Calculated properties

| Crystal | Space group | Case | Theory | Remark | Result | experiment |
|---|---|---|---|---|---|---|
| cesium silver fluoride (CsAgF5) | P2_1 | - | r²SCAN | - | volume 18.3 Å³ per atom | - |
| sodium lithium tantalum sulfide (NaLiTa2S4) | P-3m1 | - | r²SCAN | - | shear modulus 61.5 GPa; Young's modulus 150 GPa | - |
| MnBr | R-3m | - | r2SCAN+U+rVV10 | - | net moment 0.00 μB per atom | - |
| NaLi2AlF6 | P42/n | - | PBE0 | - | energy of formation -3.33 eV per atom | - |
| rubidium barium telluride (Rb2Ba2Te3) | I2_13 | - | r2SCAN+rVV10 | - | density 4.76 g/cm³; cohesive energy 3.63 eV/atom | - |
| B3C2Gd2 | Cmmm | - | r²SCAN | - | net moment 0.00 μB per atom | - |
| AsCl6 | C2/m | - | r2SCAN+D4 | - | energy of formation -0.53 eV per atom | - |
| beta1-divanadium hydride | - | - | r²SCAN | - | volume 9.5 Å³ per atom | - |
| chalcopyrite AIS | - | - | r2SCAN+rVV10 | - | energy given off on taking up O2 3.98 eV per molecule; mass that the first step takes up as O2 33.5 % | - |
| CoFeF6 | P2/c | - | r2SCAN+U | - | net moment 0.00 μB per atom | - |
| CaCu5-type Fe5Th | - | - | GGA-PBE | - | net moment 1.70 μB per atom | - |
| intermetallic TbPd6Au | Fm-3m | - | r²SCAN | 4f moments left out | net moment 0.00 μB per atom | - |
| NaReN2 | R-3m | - | HSE | - | calculated band gap 0.00 eV | - |
| Cd4I5Sb | Cm | - | r²SCAN | - | volume 42.5 Å³ per atom | - |
| barium strontium thorium oxide (BaSrThO4) | Pmc2_1 | - | r²SCAN | - | energy of formation -3.42 eV per atom | - |
| calcium rhodium boride (CaRhB) | P6_3/mmc | - | r²SCAN | - | energy of formation -0.50 eV per atom | - |
| BiFO2Pb | P2_1/m | - | r²SCAN | - | volume 17.9 Å³ per atom | - |
| TaV2Al3Si3 | C2 | - | GGA-PBE | - | shear modulus 85 GPa; Young's modulus 215 GPa | - |
| Ni2Hf3Ta2O13 | Pm | - | GGA-PBE | - | volume 14.2 Å³ per atom | - |
| thallium chromium fluoride (TlCrF3) | P3_121 | - | r2SCAN+U+rVV10 | - | energy above competing phases 42 meV/atom | - |
| Cs2Mn5O9 | P-3m1 | - | r2SCAN+U | - | net moment 0.00 μB per atom | - |
| chromium rhenium oxide (CrReO4) | C2/m | - | GGA-PBE | - | volume 10.4 Å³ per atom | volume = 10.23 Å³/atom (diffraction) |
| Li7MgN3 | Amm2 | - | r²SCAN | - | density 1.44 g/cm³; energy above competing phases 27 meV/atom; cohesive energy 2.97 eV/atom | - |
| scandium bismuthide | P6_3/mmc | ISPIN = 1 | r²SCAN | - | density 7.62 g/cm³; cohesive energy 4.01 eV/atom; states at Fermi level 0.20 per eV per atom | - |
| α-NaFeO2-type HfN2Sr | R-3m | - | an optimally tuned hybrid with spin-orbit coupling | - | calculated band gap 1.02 eV | - |
| distorted infinite-layer CaFeO2 | - | - | r²SCAN | - | density 4.26 g/cm³; energy above competing phases 75 meV/atom; cohesive energy 5.39 eV/atom | - |
| BaMoO6SrTa | P6_3/mmc | - | r²SCAN | - | net moment 0.00 μB per atom | - |
| potassium nickel antimonide (KNi2Sb2) | I4/mmm | - | r2SCAN+rVV10 | - | density 5.94 g/cm³; energy above competing phases 109 meV/atom; cohesive energy 3.49 eV/atom; states at Fermi level 0.64 per eV per atom | - |
| stannite-type copper manganese tin selenide | - | - | HSE | - | volume 24.3 Å³ per atom | - |
| Be3S2Se | P3m1 | - | r²SCAN | - | calculated band gap 3.01 eV | - |
| tungsten cobalt silicide (WCoSi) | Imma | - | r²SCAN | - | density 12.53 g/cm³; energy above competing phases 9 meV/atom; cohesive energy 6.13 eV/atom; states at Fermi level 0.46 per eV per atom | - |
| zinc beryllium oxide (ZnBe4O5) | P2_1 | - | HSE | - | calculated band gap 6.85 eV | - |